First-principles data

Zr2Ti2CN3 (R3m); CHGNet 0.3.0 (machine-learned potential); V/N: 11.1 Å3/atom
GeTa4C4Sn (I-4); PBEsol; V/N: 15.9 Å3/atom
AgSn2Sb (P4/mmm); r2SCAN; V/N: 26.5 Å3/atom
NaSc2AsO6 (R3, no. 146); SevenNet-0 (machine-learned potential); V/N: 11.7 Å3/atom
V3Mo3Sn2 (R-3, no. 148); PBEsol; V/N: 15.4 Å3/atom
Pt5Mn (P4/mmm, no. 123); OFR2 (remark: not the ground state); V/N: 14.9 Å3/atom
Eu3HgSTe3 (R3m, no. 160); r2SCAN; V/N: 31.4 Å3/atom
Rb2GeBr4 (I4/mmm, no. 139); PET-MAD-S 1.6 (machine-learned potential); V/N: 36.7 Å3/atom
Ir2Sn2SeS (Pc, no. 7), ε_biax = -2.4% in the (010) plane; SevenNet-0 (machine-learned potential); V/N: 19.5 Å3/atom
Sr2Pt4AgSb3 (P-4m2, no. 115); PBEsol; V/N: 22.3 Å3/atom
Mo3Ru4Ti (I4/mmm); r2SCAN; V/N: 14.7 Å3/atom
Zr3GeAs (Cmcm, no. 63); PET-OMAD-S (machine-learned potential); V/N: 20.6 Å3/atom
1T-Nb2CS2; r2SCAN+D3(BJ); V/N: 15.9 Å3/atom; vs lab value: volume 15.82 Å³/atom (diffraction)
Nb3WSeTe7 (R3m, no. 160); rev-vdW-DF2; V/N: 25.5 Å3/atom
CaMnAl6 (P4/mmm, no. 123); LDA; V/N: 18.1 Å3/atom
SbO2IF8 (P21/c, no. 14), under 8 GPa pressure; rVV10; V/N: 11.5 Å3/atom; vs lab value: SbO2IF8 (P21/c) at ambient pressure: volume 14.60 Å³/atom (diffraction)
copper indium diselenide (R-3m, no. 166), ε_biax = +3% in the (0001) plane; PBEsol; V/N: 20.2 Å3/atom; vs lab value: unstrained CuInSe2 (I-42d): volume 24.30 Å³/atom (293 K, diffraction)
Fe3Pt (Immm, no. 71); PET-OMat-S (machine-learned potential); V/N: 13.0 Å3/atom; vs lab value: Fe3Pt (Pm-3m): volume 12.97 Å³/atom (diffraction)
MnZnS2 (P3m1, no. 156), FM state; PBEsol; V/N: 20.2 Å3/atom
RbK2Yb3S6 (C2/m, no. 12); r2SCAN (remark: doubtful); V/N: 25.9 Å3/atom
Pb5CdS6 (P-3m1, no. 164), under 2 GPa pressure; PBEsol; V/N: 23.9 Å3/atom
BaPtIrGe2 (I-4m2, no. 119); MS0; V/N: 21.4 Å3/atom
ε-tungsten semicarbide, ε_biax = +2% in the (11-20) plane; mBEEF; V/N: 12.5 Å3/atom
Zr6InBi (Pm-3, no. 200); PET-MAD-S 1.6 (machine-learned potential); V/N: 22.9 Å3/atom